First-principles data

Crystal	Symmetry	Case	Functional	Remark	Result	experimental value
molybdenum diboride	Pmmn	-	DFT-LDA	-	average DOS within approximately ±0.2 eV of the Fermi level 0.191 states/eV per atom	-
Cr2N3V4	C2	-	r2SCAN meta-GGA	-	lowest q = 0 optical phonon frequency ν_opt (minus sign if imaginary) 173.4 cm^-1	-
In2N3Sc	P3m1	-	PET-MAD-S 1.6 (machine-learned potential)	without LO-TO splitting	ω_max(Γ) 611 cm^-1	-
Ca3Cl3S2SeTl3	Cm	-	HSE06 hybrid DFT	-	computed electronic band gap 3.2 eV	-
Al2C2Sr	P-3m1	+0.5% biaxial strain in the (0001) plane	LAK	-	atomic volume 14 Å3/atom	-
ScAl2Ga2N5	R3m	-	r2SCAN meta-GGA	-	lowest q = 0 optical phonon frequency ν_opt (minus sign if imaginary) 78.77 cm^-1; direction-averaged optical dielectric constant 5.256; long-wavelength index of refraction (isotropic average) 2.293; optical anisotropy Δn (ne − no) -0.063	-
Pd3S3Se2Te	P3m1	-	rVV10	-	average DOS within approximately ±0.2 eV of the Fermi level 0.420 states/eV per atom	-
B3GaTa3	Imm2	-	PET-OMAD-S (machine-learned potential)	doubtful: it relaxed to a cell whose proportions differ from the given one's by over 8%	transverse acoustic velocity vT in polycrystalline form 2.869 km s⁻¹; Debye temperature (elastic) 416.4 K	-
Pb7Se4Te3	R3m	-	HSE06 hybrid DFT	-	computed electronic band gap 0.9 eV	-
orthorhombic perovskite lanthanum yttrium oxide	-	-1.2% biaxial strain in the (001) plane	r2SCAN meta-GGA	-	cell length a 6.016 Å; length of lattice vector b 8.424 Å; lattice parameter c 5.945 Å; calculated density 6.080 g/cm3; average nearest-neighbour interatomic distance 2.269 Å; shortest center-to-vertex distance in the Y coordination polyhedron 2.238 Å	LaYO3 (orthorhombic perovskite, Pnma): a = 5.89, b = 6.086, c = 8.511 Å (Pbnm setting, on the paper's own axes)
AlTi3Zn2	P4/mmm	-	r2SCAN+SOC	-	ΔHf -0.3 eV per atom	-
PbRaSe2	R-3m	-	r2SCAN meta-GGA	doubtful: two programs disagree under PBEsol	mh* (harmonic average over directions) 0.598 m_e	-
Ba3P2Se8	R-3m	-	HLE16	-	me* 0.30 m_e	-
Al2PSb	Pmc21	-1.2% uniaxial strain along [001]	r2SCAN+D3(BJ)-ATM	doubtful	direction-averaged optical dielectric constant 8.978; long-wavelength index of refraction (isotropic average) 2.996	-
MgLaAuP2	P3m1	-	MVS	-	mh* (harmonic average over directions) 0.353 m_e	-
NTaTi3	Pm-3m	-	MACE-MPA-0 (machine-learned potential)	-	incompressibility 169 GPa	-
Al3Ga2P5	R3m	at 2 GPa	MACE-MPA-0 (machine-learned potential)	-	atomic volume 20 Å3/atom	-
Cu2InRh	Cmmm	-	HSE06 hybrid DFT	-	average DOS within approximately ±0.4 eV of the Fermi level 0.192 states/eV per atom	-
CN2Si	Pmn21	-	PBEsol+D3	-	mh* (harmonic average over directions) 0.553 m_e	-
Nb2W3Ta4	P-3m1	-	HSE06 hybrid DFT	-	atomic volume 17 Å3/atom	-
BaSrAuBi	F-43m	-	HSE06 hybrid DFT	-	atomic volume 34 Å3/atom	-
As2AuIn	P2/m	-	DFT-LDA	-	average DOS within approximately ±0.2 eV of the Fermi level 0.401 states/eV per atom	-
AuHf	P4/nmm	-	DFT-LDA	doubtful: it includes the strain energy of another functional's geometry	ΔHf -0.6 eV per atom	-
Al6As5P	C222	-1.5% biaxial strain in the (001) plane	r2SCAN+D4	-	computed electronic band gap 1.6 eV	-